Calculated properties

Crystal; Symmetry; Case; measured; Functional; Remark; Result
La2O2(O2); C2/m; -; -; r2SCAN; -; volume 15.5 Å³/atom
Tb₂Ni₂Zn(112) slab; Immm, orthorhombic; ISPIN = 1; -; r2SCAN; -; surface energy 1.28 J/m2
Mg₄Pd₅Sb₄; R3m, rhombohedral; -; -; r2SCAN+rVV10; -; bulk modulus 100 GPa
Sc2Pt5Ga; Cmmm; -; -; r2SCAN; -; net moment 0.00 μB/atom
barium tetrafluorostannate; P4/nmm, tetragonal; -; -; DD-RSH-CAM; -; theoretical band gap by DD-RSH-CAM 5.99 eV
VFe₄(100) slab; Fmmm, orthorhombic; -; -; r2SCAN; -; surface energy 2.44 J/m2
Sr₃Mg₄Si₄; Immm, orthorhombic; beryllium interstitial; -; r2SCAN; with the framework broken; binding energy of one added Be atom -1.53 eV
CaNi₂₇Si₂₆; Pm3̄m, cubic; -; -; r2SCAN; -; volume 11.2 Å³/atom
Pd₅Se₄(102̄) slab; P2₁/c, monoclinic; -; -; r2SCAN+rVV10; -; work function 5.39 eV
wolframite-type manganese molybdate; -; -; MnMoO4 (monoclinic, C2/m): density 4.05 g/cm³ (298 K); r2SCAN+rVV10; -; "density 5.38 g/cm³; energy above competing phases -75 meV/atom; cohesive energy 5.67 eV/atom"
tetragonal germanium oxide; -; -; formation enthalpy -2.004 eV/atom (298.15 K); r2SCAN+rVV10; -; energy of formation -1.90 eV/atom
MgCd₃Te₄(110) slab; P4̄3m, cubic; -; -; r2SCAN+rVV10; -; "semilocal electron affinity 4.09 eV; semilocal ionisation energy 5.71 eV"
AgFeMo₂O₈; C2/m, monoclinic; -; -; r2SCAN+rVV10; -; bulk modulus 48 GPa
silver gallium telluride; P4̄m2, tetragonal; -; "AgGaTe2 (I-42d): cohesive energy 2.81 eV per atom (mass spectrometry); AgGaTe2 (chalcopyrite, I-42d): density 5.96 g/cm³"; r2SCAN+rVV10; -; "density 5.95 g/cm³; energy above competing phases 32 meV/atom; cohesive energy 3.07 eV/atom"
theta-aluminium oxide; -; -; -; r2SCAN; -; "hole self-trapping energy 0.683 eV; depth of the self-trapped hole's level 2.08 eV"
ilmenite-type zinc metagermanate; -; -; -; r2SCAN; -; static permittivity 14.1
S8O; Pca21; (301) surface; -; r2SCAN+rVV10; -; surface energy 0.17 J/m2
Mg₄ZnSe₅; R3m, rhombohedral; -; -; DD-r2SCANH with spin-orbit coupling; -; excess of the least direct gap over the band gap by DD-r2SCANH 0.00 eV
Zn2InPN4; Pc; -; -; a calculation of effective masses (r2SCAN on HSE06's structure, without spin-orbit coupling); -; "distance from the electrons' edge to the other spin's 0.00 eV; electrons' distance to the next band at their edge 2.38 eV; holes' least distance to the next band, among the states near their edge 0.26 eV; hole mass in the lightest direction 0.78 mₑ; hole mass in the heaviest direction 1.94 mₑ; distance from the holes' edge to the other spin's 0.00 eV"
Mn₂Al; I4/mmm, tetragonal; -; -; r2SCAN; -; "elongation of the equilibrium shape 1.07; flatness of the equilibrium shape 1; mean surface energy of the equilibrium shape 1.55 J/m²; formation energy of a 5 nm particle -0.022 eV per atom; sphericity of the equilibrium shape 0.91; share of the equilibrium shape on {001} 1.4 %"
fcc germanium; -; ISPIN = 1; -; r2SCAN; -; energy of formation 0.58 eV/atom
Ta₂Mo(102) slab; I4/mmm, tetragonal; -; -; r2SCAN; -; surface energy 2.95 J/m2
zircon-type scandium arsenate(100) slab; I4₁/amd, tetragonal; -; -; r2SCAN; -; "semilocal electron affinity 3.68 eV; semilocal ionisation energy 8.39 eV"
Sc3Ag4Al4; Immm; (011) surface; -; r2SCAN; -; work function 3.72 eV
Y4Pd12P; Im-3m; (111) surface; -; r2SCAN; -; surface energy 1.38 J/m2
K₁₆Bi₇AlCl₄₀; Cm, monoclinic; -; -; HSEsol; -; net moment 0.00 μB/atom
Ag₂BeSiTe₄; I4̄, tetragonal; -; -; r2SCAN+rVV10; -; "density 5.74 g/cm³; energy above competing phases 4 meV/atom; cohesive energy 3.31 eV/atom"
Sc10Sb3Te3; P21/m; -; -; r2SCAN+rVV10; -; net moment 0.00 μB/atom
Ca₂Pd₃Ge(101̄1) slab; R3̄m, rhombohedral; -; -; r2SCAN+rVV10; -; work function 2.91 eV
Bi4Se3S3; Pmc21; -; -; r2SCAN+rVV10; -; volume 26.6 Å³/atom
Sc₂MgN(0001) slab; R3̄m, rhombohedral; -; -; r2SCAN; -; surface energy 1.18 J/m2
Sc₇NbV₈O₃₂; C2, monoclinic; -; -; r2SCAN; -; volume 10.3 Å³/atom